Simulation summary

Ba7SrCa8La8Bi8O48 in F222 by r2SCANh → atomic volume 15.3 Å3/atom
BaBi2 in P21/m by r2SCAN+rVV10 → atomic volume 37.4 Å3/atom
Pd3Pt2 in I4/mmm by DFT (r2SCAN) → atomic volume 15.1 Å3/atom
ScNi4P3 in Amm2 by DFT (r2SCAN) → atomic volume 12.6 Å3/atom
La4Bi2O9 in P1 by hybrid DFT (HSE06) → atomic volume 19.9 Å3/atom
pre-perovskite PTO by DFT (r2SCAN) → atomic volume 14.7 Å3/atom; vs lab value: volume = 14.65 Å³/atom (293 K, diffraction)
Y15CoO16(O2)8 in Cm by PBE0 → atomic volume 12.6 Å3/atom
La2AlN3 in C2/c by DFT (r2SCAN) → atomic volume 15.3 Å3/atom
Nd3TaO7 in Cmcm by DFT (r2SCAN) → atomic volume 14.4 Å3/atom; vs lab value: Nd3TaO7 (C2221): volume = 14.38 Å³/atom (298 K, diffraction)
NaLuTe2 in R-3m by r2SCAN+rVV10 → atomic volume 30.0 Å3/atom
Ba2IrO6 in Fm-3m by DFT (r2SCAN) → atomic volume 15.2 Å3/atom
AgZnGaS3 in Cm by HSE06+D3 → atomic volume 20.3 Å3/atom
CuCd2GaTe4 in I-42m by HSE06+D3 → atomic volume 29.7 Å3/atom
Y4PbS2 in Cmcm by DFT (r2SCAN) → atomic volume 25.3 Å3/atom
Mg2Cu3Zn in P63/mmc by r2SCAN+rVV10 → atomic volume 14.2 Å3/atom
HfAg in P4/nmm by DFT (r2SCAN) → atomic volume 19.3 Å3/atom
antiperovskite La3AlC by r2SCAN+rVV10 → atomic volume 28.1 Å3/atom
C5H4O3N2S2 in P-1 by r2SCAN+rVV10 → atomic volume 10.7 Å3/atom; vs lab value: volume = 11.38 Å³/atom (293 K, diffraction)
La3InO6 in Cmc21 by DFT (r2SCAN) → atomic volume 16.5 Å3/atom
Cs4MgCl6 in R-3c by r2SCAN+rVV10 → atomic volume 34.3 Å3/atom
MgHgCd2Te4 in I-4 by r2SCAN+rVV10 → atomic volume 34.3 Å3/atom
Nb2B3 in Cmcm by r2SCAN+rVV10 → atomic volume 10.0 Å3/atom
LaNi2In2 in I4/mmm by r2SCAN+rVV10 → atomic volume 20.0 Å3/atom
SrInAs in Pnma by DFT (r2SCAN) → atomic volume 29.4 Å3/atom
terbium dodecaboride (TbB12) in Fm-3m by DFT (r2SCAN) → atomic volume 8.1 Å3/atom
BaLaCuTe3 in Pnma by r2SCAN+rVV10 → atomic volume 33.4 Å3/atom; vs lab value: volume = 32.60 Å³/atom (diffraction)
neodymium sulfide iodide (NdSI) in R-3m by r2SCAN+rVV10 → atomic volume 33.7 Å3/atom
CsTbZnSe3 in Cmcm by r2SCAN+rVV10 → atomic volume 29.8 Å3/atom; vs lab value: volume = 29.93 Å³/atom (153 K, diffraction)
NbV2P in Cmcm by r2SCAN+rVV10 → atomic volume 13.9 Å3/atom
Sc6Se5 in C2/m by DFT (r2SCAN) → atomic volume 21.3 Å3/atom
Pr2N in R-3m by DFT (r2SCAN) → atomic volume 25.3 Å3/atom
La12Ag3MgGe4S28 in P3 by r2SCANh → atomic volume 23.2 Å3/atom